First-principles data

According to HSE06, CaAlSiN3 (calcium aluminum silicon nitride) (space group Cc) (r2SCAN-optimized structure) has a calculated band gap of 4.73 eV. Experiment gives CaAlSiN3 (Cmc21) an optical gap of 5.3 eV (powder, absorption edge, approximate, diffuse reflection).
At the PBE0 level, In6S7 (hexaindium heptasulfide) (space group P21/m) (r2SCAN-optimized structure) shows a calculated band gap of 1.43 eV. Measurements on it find a band gap of 0.93 eV (optical band-edge spectroscopy).
According to vdW-DF2, B1 ytterbium(II) telluride (remark: without LO-TO splitting) has a highest zone-center phonon frequency of 93 cm⁻¹. As measured, YbTe (Fm-3m) has a zone-centre TO phonon of 98 cm⁻¹ (IR).
According to PBE0, c-zirconium(IV) oxide has a calculated least direct gap of 6.18 eV. Experiment gives ZrO2 (monoclinic, P21/c) a smallest direct gap of 5.3 eV (electron energy loss spectroscopy).
At the optB86b-vdW level, B2 YMg shows a lattice constant a of 3.774 Å. Experimentally, it has a = 3.796 Å (experiment quoted from Pearson's Handbook).
According to CAM-B3LYP, orthorhombic LaFeO3 (space group Pnma) (on the r2SCAN+U structure) has a calculated band gap of 6.73 eV.
According to rev-vdW-DF2, VMoO5 (vanadyl molybdate) (space group P4/n) has a lattice constant a of 6.608 Å and a lattice constant c of 4.351 Å. As measured, VMoO5 (P4/n) has a = 6.608 Å.
According to OFR2, HoN (holmium(III) nitride) (space group Fm-3m) has a volume of 14.1 Å³ per atom. Experiment gives it a volume of 14.47 Å³/atom (diffraction).
According to r²SCANh, Tl2O3 (space group Ia-3) has a volume of 14.7 Å³ per atom. Experiment gives it a volume of 14.62 Å³/atom (diffraction).
According to LDA, CaAl4O7 (monocalcium dialuminate) (space group C2/c) has a lattice constant a of 12.766 Å, a lattice constant b of 8.815 Å, a lattice constant c of 5.383 Å and a cell angle β of 107.30 degrees. In the lab, CaAl4O7 (C2/c) shows a = 12.894, b = 8.89, c = 5.449 Å (powder, X-ray diffraction, on the paper's own axes).
According to r²SCAN0, ZrSiS (zirconium silicon sulfide) (space group P4/nmm) has an elastic constant C33 of 243 GPa, an elastic constant C44 of 98.0 GPa and an elastic constant C66 of 129 GPa.
At the HSE06 level, Tl2SnS3 (space group C2/m) shows a calculated least direct gap of 1.81 eV. Experiment gives Tl2SnS3 (C2/m) a band gap of 1.44 eV (monoclinic).
At the revPBE level, Na2In2GeSe6 (space group Cc) shows a formation energy of -0.69 eV per atom.
According to revPBE, LiYbW2O8 (space group P2/c) has a formation energy of -2.26 eV per atom.
According to PBEsol, scheelite lithium gadolinium tetrafluoride (r2SCAN-optimized structure) (remark: on the structure from r²SCAN, of the electrons alone, at long wavelengths) has a refractive index of 1.57 and a birefringence of 0.0488.
At the r²SCAN+D4 level, NaYTe4O10 (space group P42/nbc) shows a formation energy of -1.72 eV per atom.